crystal & space group & system & lab value & theory & remark & result \\
\hline
Y6SiS5 & #12 & - & - & M11-L & - & mean density of states in a window of roughly ±0.4 eV centred on EF 0.431 states/eV per atom \\
Y3TaPd12 & #123 & neutral vacancy on the Pd sublattice (site 3 of 5), 32-atom cell, from the pure elements & - & DFT-r2SCAN & - & ΔEf 1.85 eV \\
CaAu5Ga2 & #71 & - & - & rev-vdW-DF2 & doubtful: it includes the strain energy of another functional's geometry & formation energy from the elements -0.36 eV atom⁻¹ \\
Cs4Au2AsP & #38 & - & - & DFT-HSE06 & - & density ρ 5.841 g/cm³; mean nearest-neighbour (NN) spacing 3.055 Å; length of lattice vector a 6.814 Å; cell parameter along the b axis 11.07 Å; unit-cell edge length c 7.778 Å; average distance between As and its 2 nearest neighbours 2.512 Å \\
WMoS2Se2 & #12 & sheet, 3 layers & WMoS2Se2 (alloy, P63/mmc): optical gap 1.74 eV (nanostructure, UV-Vis absorbance) & HSEsol & - & computed energy gap 1.59 eV \\
fluorite-type PtSn2 & Fm-3m & Ge substituting for Pt, 1 in 8 & - & r2SCAN+SOC & doubtful & mean density of states in a window of roughly ±0.4 eV centred on EF 0.414 states/eV per atom \\
HgCu4P2 & #12 & - & - & DFT-r2SCAN & doubtful: the cells may differ in a second way, such as a distortion that only some of them made, so their differences needn't come from the stated change & mean density of states in a window of roughly ±0.4 eV centred on EF 0.407 states/eV per atom \\
Mn2Sn3Pb & #42 & - & - & DFT-PBEsol & - & mean density of states in a window of roughly ±0.4 eV centred on EF 0.655 states/eV per atom; DOS spin polarization near EF -22.46 %; maximum spin magnetic moment on a single atom 2.402 μB; excess enthalpy over a mechanical mixture of I4/mcm MnSn2 and I4/mcm MnPb2 24.80 meV atom⁻¹ \\